With PBE+D3(BJ), we obtain for ordered WTiS₁.₅Se₂.₅ in Pm a ΔE_f of -0.8 eV/atom.

With DFT-LDA, we obtain for Co in Fd-3m an average distance from each atom to its closest neighbor of 2.361 Å, a lattice parameter a of 6.313 Å and a min. NN distance for Co of 2.232 Å.

Calculations on intermetallic Ag₃In₂Sn in P4/mmm (under uniaxial strain of +0.75% in the [100] direction) with r²SCAN yield a computed band-gap energy of 0.0 eV.

With PET-MAD-S 1.6 (machine-learned potential), we obtain for GeSiCSn in P3m1 a cell volume per atom of 18 A^3/atom.

Calculations on intermetallic Mg₂Ni₃Ga in R-3m (under uniaxial strain of +1.5% in the [1-100] direction) with DFT-LDA yield a cell volume per atom of 13 A^3/atom.

With SevenNet-0 (machine-learned potential), we obtain for LaYNi2O6 in P4/mmm a G_H of 77.91 GPa, a VRH-averaged elastic modulus E of 201.3 GPa, a single-crystal elastic constant C11 of 317.3 GPa, a single-crystal elastic constant C12 of 81.78 GPa, a single-crystal elastic constant C13 of 84.47 GPa and a single-crystal elastic constant C33 of 316.7 GPa.

Calculations on cubic HfO2 in Fm-3m with DFT-LDA yield a computed E_g^dir of 3.525 eV. As measured, HfO2 (phase not stated) has a smallest direct gap of 5.9 eV.

With HSE, we obtain for CuSbS2 in Pnma a computed band-gap energy of 1.5 eV. Experiment gives it an optical gap of 1.5 eV (surface oxidised to antimony oxide, optical measurements).

Calculations on GaAlN2 in P4/mmm (on the lattice of ScAlN2) with GGA-PBEsol yield an average distance from each atom to its closest neighbor of 2.145 Å and an average Ga-site bond length (6 nearest neighbors) of 2.148 Å.

With CHGNet 0.3.0 (machine-learned potential), we obtain for cubic BaZrO3 in Pm-3m (+2.4% biaxial strain in the (110) plane) a ΔE vs. the undeformed cell of 13.30 meV atom⁻¹ and an average in-plane stress (σ_xx + σ_yy)/2 (tensile > 0) of 5.565 GPa.

With DFT-LDA, we obtain for ordered InP₀.₇₅As₀.₂₅ in Pmm2 a lowest optical phonon frequency at Γ (imaginary shown as negative) of 54.04 cm-1.

Calculations on Ga₂AlPAs₂ in I-4m2 (+3% biaxial strain in (001), no Poisson relaxation) with optB88-vdW yield a ΔE vs. the undeformed cell of 18.38 meV atom⁻¹ and an average in-plane stress (σ_xx + σ_yy)/2 (tensile > 0) of 3.991 GPa.

With PBE+U, we obtain for RbCoP₃O₉ in P-6c2 a cell volume per atom of 14 A^3/atom.

Calculations on InGa3P4 in Cm with MACE-MPA-0 (machine-learned potential) yield a compression modulus of 77 GPa.

With r²SCAN, we obtain for intermetallic SnAl₇ in P4/mmm (remark: doubtful) a density of states N(E) averaged over approximately E_F ± 0.2 eV of 0.365 states/eV per atom.

With GGA-PBEsol, we obtain for ordered Ge₀.₈₇₅Sn₀.₁₂₅ in P3m1 a single-crystal elastic constant C44 of 33.56 GPa.

With GGA-PBE, we obtain for 2H-Au an isotropic aggregate V_P of 3.071 km/s, a polycrystalline shear wave velocity of 1.157 km/s and a Debye temperature Θ_D from the average sound velocity of 148.6 K. When Au (Fm-3m) is measured, the longitudinal speed of sound is 3.24 km/s (approximate), the transverse speed of sound is 1200 m/s, or 1.2 km/s (293 K, hard-drawn) and the Debye temperature is 164 K (calorimetric, low temperature).

With MACE-MPA-0+D3(BJ) (machine-learned potential), we obtain for ordered Sn₀.₁₂₅Si₀.₈₇₅C in Cm ((001)-plane biaxial strain: +0.5%) a ΔE vs. the undeformed cell of 0.858 meV atom⁻¹ and an average in-plane stress (σ_xx + σ_yy)/2 (tensile > 0) of 2.501 GPa.

Calculations on an ultrathin sheet of Ga₃As₃H₂ with GGA-PBEsol yield an average electron effective mass of 0.09 m_0.

With WC, we obtain for Sr2Y2CP2 in P-6m2 a density of states N(E) averaged over approximately E_F ± 0.2 eV of 0.203 states/eV per atom.

With HSE06+D3(BJ)-ATM, we obtain for 2H-CuGaO2 in P63/mmc a computed band-gap energy of 2.2 eV. Measurements on CuGaO2 (phase not stated) find an optical gap of 3.6 eV (direct absorption edge, at F and L points).

With MACE-MPA-0 (machine-learned potential), we obtain for the ruthenium cobalt silicide RuCoSi₄ in R-3m (remark: doubtful: it relaxed to a cell whose proportions differ from the given one's by over 8%) a ΔE_f of -0.4 eV/atom.

Calculations on the lanthanum lutetium oxide LaLuO₃ in P3m1 (at the lattice parameters of LaScO₃) with SevenNet-l3i5+D3(BJ) (machine-learned potential) yield a single-crystal elastic constant C44 of 73.08 GPa, a ν_VRH of 0.412, an isotropic aggregate V_P of 4.662 km/s, a polycrystalline shear wave velocity of 1.807 km/s and a Debye temperature Θ_D from the average sound velocity of 254.3 K.

With GGA-PBEsol, we obtain for LiMgN in Pnma a lattice parameter a of 7.150 Å, a lattice constant b of 3.480 Å, a unit-cell parameter c of 4.990 Å, a density of 2.421 g cm⁻³ and an average distance from each atom to its closest neighbor of 2.102 Å. In experiments on it, a = 7.159, b = 3.507, c = 5.014 Å (powder, on the paper's own axes). In experiments on LiMgN (antifluorite type), the density is 2.41 g/cm³.